With LDA (VWN), we obtain for CoVAl (I4mm) (on the lattice of CoFeAl) a density of states N(E) averaged over approximately EF ± 0.2 eV of 0.917 states/eV per atom and an average electron speed at the Fermi level of 2.540 10⁵ m/s.

Calculations on V4CrFe3 (P4/mmm) with rMS-RPBEl yield a density of states N(E) averaged over approximately EF ± 0.2 eV of 0.878 states/eV per atom, a spin polarization around the Fermi energy of 49.55 % and a highest spin moment of any atom of 1.249 μB.

Calculations on Fe3CoPdMn (P3m1) (at 5 GPa) with r2SCAN yield a density of states N(E) averaged over approximately EF ± 0.2 eV of 0.601 states/eV per atom, a spin polarization around the Fermi energy of -58.29 % and a highest spin moment of any atom of 3.620 μB.

Calculations on monoclinic VTe2 (-1% biaxial strain in the (010) plane) with vdW-DF-cx yield a density of states N(E) averaged over approximately EF ± 0.2 eV of 0.560 states/eV per atom.

Calculations on AlBiS (Cmc21) (-3% biaxial strain in the (001) plane, other dimensions held) with vdW-DF yield a density of states N(E) averaged over approximately EF ± 0.2 eV of 0.137 states/eV per atom and an average in-plane stress (tensile positive) of -2.939 GPa.

With MS0, we obtain for In2Te3 (Fdd2) (on the lattice of Sb2Te3) a density of states N(E) averaged over approximately EF ± 0.2 eV of 0.238 states/eV per atom.

Calculations on B2 TiAu (Pm-3m) (at 2.5 GPa) with r²SCAN+SOC yield a density of states N(E) averaged over approximately EF ± 0.2 eV of 0.793 states/eV per atom, a highest spin moment of any atom of 0.805 μB and a maximum absolute local orbital moment of 0.027 μB. Experimentally, TiAu (orthorhombic Pmma) at ambient pressure has an ordered moment of 0.15 μB (for Ti, neutron diffraction).

Calculations on BaSrScHfO6 (F-43m) with TASK yield a density of states N(E) averaged over approximately EF ± 0.2 eV of 0.668 states/eV per atom.

With PBEsol, we obtain for Zr2PdNiSi4 (Pm) a density of states N(E) averaged over approximately EF ± 0.2 eV of 0.543 states/eV per atom.

Calculations on SrAu2B2 (Fddd) with vdW-DF3-opt2 yield a density of states N(E) averaged over approximately EF ± 0.2 eV of 0.384 states/eV per atom.

With PBEsol, we obtain for Ni2CuIn2 (P-3m1) a density of states N(E) averaged over approximately EF ± 0.2 eV of 0.585 states/eV per atom.

With HSE06, we obtain for Mg2Cu (P-3m1) (on the lattice of Al2Cu) a density of states N(E) averaged over approximately EF ± 0.2 eV of 0.247 states/eV per atom.